First-principles data

At the DFT (PBE) level, PbBi2HfO6 (#155) (under 6 GPa) shows a hole mass (harmonic mean over directions) of 0.628 m_e.

When As (R-3m) is measured, the volume is 21.52 Å³/atom (299 K, diffraction). At the DFT (PBE) level, As (arsenic) (#221) shows a volume of 20.4 Å³/atom.

According to PBE+D3, a nanosheet of CdI2 (cadmium iodide) (-0.8% equibiaxial in-plane strain) has an energy relative to the unstrained cell of 0.834 meV/atom and a mean in-plane stress, positive in tension of -0.318 N/m.

When unstrained MnCr2O4 (cubic, Fd-3m) is measured, the density is 4.97 g/cm³ (293 K). At the DFT (PBEsol) level, MnCr2O4 (F-43m) (-2% biaxial strain in the (001) plane) shows a density of 5.153 g/cm³, a mean distance to the nearest neighbour of 1.974 Å, a shortest distance from O to its first shell of neighbours of 1.970 Å, a longest distance from O to its first shell of neighbours of 1.993 Å and a strain normal to the (001) plane of 2.402 %.

At the MACE-MPA-0 (machine-learned potential) level, Ru2Ni2Cu (#12) (-2.4% biaxial strain in (100), no Poisson relaxation) shows an energy relative to the unstrained cell of 23.69 meV/atom and a mean in-plane stress, positive in tension of -13.72 GPa.

At the DFT (PBE) level, Mg10AlBi (#5) shows an energy of formation of -0.01 eV/atom.

At the DFT (LDA) level, ordered Ba0.5Sr0.5Ti0.5Hf0.5O3 (#82) shows a calculated band gap of 2.52 eV.

According to DFT (PBEsol), In2PAs (P-4m2) (+2% uniaxial strain along [001], other dimensions held) has an energy relative to the unstrained cell of 2.401 meV/atom and a uniaxial stress, positive in tension of 1.621 GPa.

At the DFT (PBEsol) level, TlInV2O6 (R3) shows a lattice constant c of 23.71 Å, a density of 3.638 g/cm³ and a mean distance to the nearest neighbour of 1.772 Å.

At the DFT (PBEsol) level, ZrTiNbN3 (#44) ((001) plane strained biaxially by +0.8%) shows a density of states within about 0.2 eV of the Fermi level of 0.411 states/eV per atom.

At the DFT (LDA) level, ordered Ta0.5Nb0.5WSe4 (#25) (-3.6% biaxial strain in (010), no Poisson relaxation) shows a density of states within about 0.4 eV of the Fermi level of 0.393 states/eV per atom.

At the DFT (PBEsol) level, Li8VO6 (#148) ((0001) plane strained biaxially by +2.25%) shows a volume of 8.3 Å³/atom.

According to DFT (r2SCAN), RbBSe3 (#14) ((100) plane strained biaxially by -0.8%) has a mean electron mass of 1.02 m_e.

According to WC, L10 AuCu (#123) (remark: doubtful) has a mean Fermi velocity of 10.82 10⁵ m/s.

At the DFT (PBEsol) level, a nanosheet of RbF (rubidium fluoride) shows an electron affinity of 0.77 eV.

According to DFT (PBE), a sheet of TaSnSe4 has a density of states within about 0.2 eV of the Fermi level of 0.571 states/eV per atom.

In the lab, ZrSiO4 (I41/amd) shows a volume of 10.94 Å³/atom (diffraction). According to AM05, ZrSiO4 (zirconium silicate) (#216) has a volume of 23.6 Å³/atom.

At the HSE06@PBE level, In3AlO6 (R3) (-2.4% uniaxial strain along [0001]) shows a calculated smallest direct gap of 3.266 eV.

At the PBE0@PBE level, ordered Mg0.25Cd0.25Zn0.5O (#156) ((0001) plane strained biaxially by +2.25%) shows a calculated smallest direct gap of 2.177 eV.

According to DFT (PBEsol), Na3Sb (sodium antimonide) (#25) (remark: doubtful) has a density of states within about 0.2 eV of the Fermi level of 0.218 states/eV per atom and a mean Fermi velocity of 6.773 10⁵ m/s.

According to hybrid DFT (HSE06), ZrSiC2 (#156) has a calculated band gap of 1.50 eV.

According to RPBE, FeSi-type ruthenium monosilicide ((110) plane strained biaxially by +1.5%) has an energy relative to the unstrained cell of 7.031 meV/atom and a mean in-plane stress, positive in tension of 5.498 GPa.

At the SevenNet-l3i5 (machine-learned potential) level, MgMnCo2Ag2 (#11) shows a shear modulus (Hill average) of 35.43 GPa, a Young's modulus (Hill average) of 95.42 GPa, a Poisson's ratio (Hill average) of 0.347, a longitudinal speed of sound in a polycrystal of 4.390 km/s, a transverse speed of sound in a polycrystal of 2.127 km/s and an elastic Debye temperature of 291.2 K.

According to DFT (PBEsol), fluorite-type platinum dialuminide (#225) has an elastic constant C44 of 46.55 GPa.